First-principles data

- InAl2P2As (Imm2, #44), (100) slab, 4.0 Å film: DFT (PBE) valence band maximum below the vacuum level 5.85 eV
- WMoS4 (Pmmn, #59): SevenNet-l3i5+D3(BJ) (machine-learned potential) ΔHf -0.99 eV per atom
- ZrPtS2Se2 (P3m1, #156), Se(Pt)[0] center, 24-atom cell: r2SCAN+D3(BJ) mean density of states in a window of roughly ±0.4 eV centred on EF 0.126 states/eV per atom
- rutile hafnium(IV) oxide, (100) slab, 4.9 Å film: DFT (PBE) valence band maximum below the vacuum level 7.66 eV
- CaMgO2 (P4/mmm): MACE-MPA-0 (machine-learned potential) CaO–MgO mixing energy (Fm-3m endmembers as reference) 149.2 meV/atom
- ZrSnS2Se2 (Pm), sheet, 2 layers: PET-OMat-S+D3(BJ) (machine-learned potential) cleavage energy 0.37 J/m^2
- AlB2-type NbB2 (P6/mmm), Ti substituting for Nb, 1 in 8: r2SCAN meta-GGA cell length a 3.094 Å, length of lattice vector c 3.310 Å, avg. dopant–NN distance (12 neighbors) 2.415 Å, volume change per atom -0.933 %
- Ba4BiAs (Cmcm, #63): DFT-LDA mean density of states in a window of roughly ±0.4 eV centred on EF 0.616 states/eV per atom
- Ti2SiGe (C2/m), (100) surface, 8.9 Å film: WC (remark: doubtful: it includes the strain energy of another functional's geometry) surface energy σ 1.25 J/m^2
- silver subfluoride (Ag2F) (P-3m1, #164), (11-20) slab, 4.4 Å film: DFT-LDA (remark: doubtful: it includes the strain energy of another functional's geometry) surface energy σ 1.05 J/m^2
- Li8Se3SO16 (P1, #1): r2SCAN+rVV10 electron band mass 0.82 m_0
- Ta2TiC3 (Immm, #71), (001) slab, 18.7 Å film: r2SCAN meta-GGA average distance from each atom to its closest neighbor 2.172 Å, slab thickness between the outermost nuclei 17.18 Å, shortest nearest-neighbor distance 2.081 Å
- NaGaSe2 (I4/mcm), (101) surface, 4.9 Å film: DFT (PBE) electron affinity χ 2.54 eV
- wurtzite indium mononitride (P6_3mc, #186), (10-10) slab, 9.2 Å film: r2SCAN meta-GGA surface energy σ 1.43 J/m^2
- RbReN2F2 (C2/c): DFT (PBEsol) (remark: doubtful) electron band mass 0.44 m_0
- perovskite potassium trifluoromagnesate (Pm-3m, #221): r2SCAN+D3(BJ) average volume per atom 12.4 Å³/atom; vs experiment: volume = 12.67 Å³/atom (diffraction)